crystal, space group, system, theory, remark, highest-frequency Γ mode without LO–TO splitting [cm⁻¹], lab value
Zr2ReRh, P4/mmm, on the lattice of Zr2FeRh, r²SCAN, without LO-TO splitting, 280, -
AgAuCuSbS4, P222, -, PBEsol, without LO-TO splitting, 355, -
PbSi3Ge4, R3m, "-2.25% biaxial strain in the (0001) plane, other dimensions held", r²SCAN, without LO-TO splitting, 406, -
V-Ag compound V2Ag, Fmmm, -, PBEsol, without LO-TO splitting, 306, -
CsK2ScP2O8, P-3m1, -, PBEsol, without LO-TO splitting, 1140, -
Fr4BiAsSb4, Fmm2, -, PBEsol, without LO-TO splitting, 232, -
CsCuC2 (cesium copper carbide), P42/mmc, -, PBEsol, without LO-TO splitting, 1953, "highest zone-centre phonon = 1945 cm⁻¹ (powder, Raman)"
ordered Sr0.8Ca0.2Te, I4/mmm, -, r²SCAN, without LO-TO splitting, 172, -
Ca2CoZnO2Se2, P3m1, -, r²SCAN, not the ground state; without LO-TO splitting, 629, -
SrLa2S2H4, I4/mmm, -, r²SCAN, without LO-TO splitting, 1058, -
BaZnAsF, P4/nmm, -, LDA, without LO-TO splitting, 286, -
Ta-Ag-Cu compound Ta2AgCu5, P4/mmm, -, PBEsol, without LO-TO splitting, 239, -
arsenopyrite-type RuAsS, -, -, PBEsol, without LO-TO splitting, 460, -
MoRuIrO6, P3m1, -, PET-OMat-S (machine-learned potential), without LO-TO splitting, 595, -
Sc-Pt-Pd-In compound ScPtPdIn, F-43m, -2.4% biaxial strain in the (111) plane, PBEsol, without LO-TO splitting, 238, -
Ti-Rh-Ir-In compound TiRhIrIn, F-43m, -, PET-OMAD-S (machine-learned potential), without LO-TO splitting, 207, -